Simulation summary

[DFT-r2SCAN] Sm-type lithium metal: net magnetic moment μ = 0.00 μ_B/atom
[DFT-HSE06] CuAuI4 [P42/mcm]: calculated smallest direct gap = 1.15 eV, mass density = 3.71 g/cm3, formation energy with respect to competing phases = 10 meV atom⁻¹
[DFT-r2SCAN] TaWC2 [P63/mmc]: formation energy per atom = -0.31 eV atom⁻¹
[DFT-PBE] HfMoO5 [C2/c]: calculated smallest direct gap = 2.19 eV
[DFT-HSE06] HgO [P63/mmc]: calculated electronic band gap = 0.00 eV [observed: HgO (Pnma): band gap 1.9 eV (powder)]
[DFT-r2SCAN] V2CN [R-3m]: average volume per atom = 8.8 Å^3/atom
[DD-r2SCANH with spin-orbit coupling] NaLuHgF6 [P3]: calculated electronic band gap = 7.61 eV
[DFT-r2SCAN] YMnIn [P63/mmc]: maximum local magnetic moment = 4.18 μB, magnetization = 0.00 T, absolute spin polarisation at the Fermi level = 0.0 %, min(E_non-FM) − EFM = -4 meV per magnetic atom